First-principles data

r2SCAN run on Mo₄Ti₅ (P3̄m1) finished: single-crystal elastic constant C33 = 259.8 GPa, single-crystal elastic constant C44 = 42.06 GPa, Voigt-Reuss-Hill Poisson ratio ν_VRH = 0.369, isotropic aggregate VP = 5.587 km/s, polycrystalline shear wave velocity = 2.546 km/s, elastic Debye temperature θD = 338.5 K
SOGGA11 run on Ir₂Nb₃ (P4/mmm), using the V₃Ir₂ cell parameters finished: calculated VBM–CBM gap = 0.00 eV; vs measured: unstrained Nb0.6Ir0.4 (alloy): band gap = 0 eV (a metal, no gap)
r2SCAN run on CoNiFe6 (Cmmm) finished: average volume per atom = 11.5 Å3/atom
PET-OMat-S+D3(BJ) (machine-learned potential) run on ordered Hg₀.₂Mg₀.₈S (I4̄) (remark: without LO-TO splitting) finished: maximum zone-center phonon frequency (no LO-TO splitting) = 356 cm⁻¹
PET-MAD-S 1.6 (machine-learned potential) run on Al₂InMg₂ (P2/m) finished: bulk modulus B0 = 49 GPa
r2SCAN run on GaCdSbS (R3m) finished: calculated direct band gap = 0.511 eV
r²SCAN+rVV10 run on ordered TiI₂.₅Br₀.₅ (Cm) (remark: doubtful) finished: conduction-band effective mass = 2.08 m_0
PBEsol run on FeW₄ (I4/m) finished: formation energy = 0.14 eV/atom
PBEsol run on copper germanium selenide (Cc), uniaxially strained by -0.5% along [100] finished: lattice parameter a = 6.724 angstrom, length of lattice vector b = 11.79 angstrom, c-axis lattice parameter = 6.804 angstrom, ρ_calc = 5.691 g/cm^3, average nearest-neighbor distance ⟨dNN⟩ = 2.375 angstrom, smallest first-neighbour distance of selenium = 2.370 angstrom; vs measured: Cu2GeSe3 (Cc): a = 6.77, b = 11.862, c = 6.771 Å (single crystal, 293 K, single-crystal X-ray diffraction, on the paper's own axes); unstrained Cu2GeSe3 (tetragonal): density = 5.57 g/cm³ (experimental, not X-ray)
PBEsol run on ordered Zn₀.₅Cd₀.₅O₂ (P2₁/c) finished: elastic Debye temperature θD = 427.9 K
DSH run on ordered Ge₀.₅Si₀.₅O₂ (F4̄3m) finished: calculated VBM–CBM gap = 9.91 eV
PBEsol run on Al₆NiRh₃ (Amm2), at 12 gigapascals finished: DOS near EF (about ±0.2 eV) = 0.424 states/eV per atom
PET-OMAD-S (machine-learned potential) run on Al₄CuPtCaSr (P1) finished: polycrystalline shear wave velocity = 2.745 km/s, elastic Debye temperature θD = 331.4 K
HSE06+D3 run on carbon diselenide (Pa3̄), at 2 gigapascals finished: ρ_calc = 3.550 g/cm^3, average nearest-neighbor distance ⟨dNN⟩ = 1.684 angstrom, shortest interatomic distance involving C = 1.684 angstrom
PBEsol run on Pt2Ni3Pb4 (P3m1) finished: average volume per atom = 18.7 Å3/atom
BEEF-vdW run on NiUSb₂ (P4/nmm) (remark: not the ground state) finished: net magnetization = 0.51 μB/atom
MACE-MPA-0 (machine-learned potential) run on ZnRu₂Mo (Fm3̄m) finished: lowest q = 0 optical phonon frequency ν_opt (minus sign if imaginary) = 125.3 cm⁻¹
r²SCAN+rVV10 run on C₁₀H₁₀FeN₄O₁₀ (P1̄), at 3 gigapascals finished: distance from N to its farthest first-shell neighbor = 1.366 angstrom, relative volume variation = -12.19 %
HLE17 run on Ta2SnO6 (C2/c) finished: calculated VBM–CBM gap = 2.23 eV
N12-SX run on SnCuSb₂ (I4̄2d), at 4.5 gigapascals finished: calculated VBM–CBM gap = 0.00 eV
HSE06 run on RbCs₂AsF₆ (Fm3̄m) finished: calculated direct band gap = 5.861 eV
r2SCAN run on GaLu₄Mg₃ (P4/mmm) finished: average volume per atom = 24.3 Å3/atom
rev-vdW-DF2 run on Sn₄HfSe₁₀ (P3̄m1), (0001) biaxial strain, ε = +1% finished: calculated direct band gap = 0.748 eV
MACE-MPA-0 (machine-learned potential) run on CoAlNO (Pmc21) (remark: not the ground state) finished: average volume per atom = 11.4 Å3/atom